Au<sub>9</sub>Cd<sub>3</sub>SnPb<sub>2</sub> (space group R3, rhombohedral) by MACE-MPA-0 (machine-learned potential) → elastic Debye temperature 105.3 K
HfSi4C5 (space group I-4), (100) surface, 7.1 Å film by LDA (remark: doubtful: it includes the strain energy of another functional's geometry) → surface energy 3.77 J/m²
LiSbTiSnO<sub>6</sub> (space group R3, rhombohedral) by GGA-PBE → electron effective mass 1.41 electron masses
Ta<sub>2</sub>O<sub>5</sub> (space group Cmmm, orthorhombic) by HSE06@PBE → computed smallest direct gap 4.556 eV; vs observed: Ta2O5 (Amm2): band gap = 4.0 eV (powder, diffuse reflectance)
NaLiTaNbO<sub>6</sub> (space group R3, rhombohedral) by GGA-PBE → lattice constant a 5.391 Å, lattice constant c 13.93 Å
Sc2InN3 (space group Immm), C substituting for N (site 1 of 2), under +2.4% of biaxial strain in the (001) plane ({110} on the underlying cubic axes), 1 in 15 by GGA-PBEsol → lattice constant a 3.297 Å, lattice constant b 4.648 Å, lattice constant c 9.452 Å, mean distance from the doped site to its 6 nearest neighbours 2.296 Å, change in volume per atom -0.077 %
W<sub>5</sub>Mo (space group Cmmm, orthorhombic), (010) facet, 8.9 Å film by r²SCAN → work function 4.84 eV
Sr<sub>2</sub>Sc<sub>2</sub>CAs<sub>2</sub> (space group P-6m2, hexagonal) by GGA-PBEsol → density of states within about 0.4 eV of the Fermi level 0.362 states/eV per atom
cubic Na<sub>3</sub>SbSe<sub>4</sub>, (001) facet, 14.8 Å film by GGA-PBEsol → surface energy 0.24 J/m²
HfZr2SiO8 (space group I-4), neutral O vacancy (3-fold site), 24-atom cell, from the pure elements by rSCAN (remark: doubtful: it includes the strain energy of another functional's geometry) → formation energy 6.74 eV
Ag2CuSn (space group Pmn21), (100) surface, 9.5 Å film by GGA-PBE → surface energy 0.59 J/m²
ScBiO<sub>2</sub>Se (space group Cmcm, orthorhombic) by GGA-PBEsol → formation energy -1.96 eV per atom
SnSi<sub>5</sub>C<sub>6</sub> (space group P3m1, trigonal), neutral Sn vacancy defect, 48-atom cell, from the pure elements by LDA (remark: doubtful) → formation energy 4.34 eV
Pb3SnS4 (space group Cmmm) by r²SCAN → volume 26.2 Å³ per atom
beta-cristobalite SiO2 (space group I-42d), (110) surface, 10.6 Å film by LDA (remark: doubtful: it includes the strain energy of another functional's geometry) → surface energy 2.19 J/m²; vs observed: SiO2 (phase not stated): mean surface energy = 0.287 J/m² (surface free energy in vacuo)
Fe2Co (space group Fmmm) by RPBE → density of states within about 0.2 eV of the Fermi level 0.601 states/eV per atom, mean Fermi velocity 4.099 10⁵ m/s, spin polarisation near the Fermi level -35.73 %, largest spin moment on one atom 2.488 μB